First-principles data

hcp titanium by BEEF-vdW → bulk modulus 114 GPa [lab value: bulk modulus = 108 GPa (polycrystal, annealed, commercial purity)]
β-Bi2Mo2O9 by rev-vdW-DF2 → lattice constant a 11.897 Å, lattice constant b 10.853 Å, lattice constant c 16.863 Å, cell angle β 134.63 degrees
C-type lanthanum oxide by PET-OMat (a learned potential that was trained on PBE), at its own relaxed structure and not DFT's → formation energy -3.46 eV per atom [lab value: La2O3 (P-3m1): formation enthalpy = -1790 kJ/mol (298 K, thermochemical tables)]
Sr2Si5N8 [Pmn21] by PBE+D3 → lattice constant a 5.708 Å, lattice constant b 6.816 Å, lattice constant c 9.348 Å